Calculated properties

Sc₅InN₆ [No. 10] was studied in DFT-r2SCAN (remark: without LO-TO splitting), where its highest optical phonon frequency at Γ equals 653 cm-1.

Ga5InN4As2 [P3m1] was studied in PET-MAD-S 1.6 (machine-learned potential) (remark: without LO-TO splitting), where its highest optical phonon frequency at Γ equals 663 cm-1.

Within GFN1-xTB (tight binding), ordered Si₀.₅Ge₀.₂₅Sn₀.₂₅ [No. 160] (under uniaxial strain of +2.4% in the [1-100] direction) (remark: without LO-TO splitting) is found to have a highest optical phonon frequency at Γ of 377 cm-1.

4H-carborundum (under uniaxial strain of +0.5% in the [0001] direction) was studied in DFT-PBEsol (remark: without LO-TO splitting), where its highest optical phonon frequency at Γ equals 903 cm-1. As measured, unstrained SiC (3-layer polytype, F-43m) has a highest zone-centre phonon of 795 cm⁻¹ (Raman).

orthorhombic dicalcium silicide (-3% [010] uniaxial strain, lateral dimensions fixed) was studied in DFT-PBEsol (remark: without LO-TO splitting), where its highest optical phonon frequency at Γ equals 275 cm-1.

Within SevenNet-l3i5 (machine-learned potential), auric selenide (Au₂Se₃) [No. 43] (remark: without LO-TO splitting) is found to have a highest optical phonon frequency at Γ of 206 cm-1.

Within MACE-MPA-0 (machine-learned potential), Mg₆SeTe₅ [No. 65] (biaxial ε∥ = +2.4%, (001) plane) (remark: without LO-TO splitting) is found to have a highest optical phonon frequency at Γ of 190 cm-1.

Within EAM (force field), NiTa₂ [No. 225] (remark: without LO-TO splitting) is found to have a highest optical phonon frequency at Γ of 249 cm-1.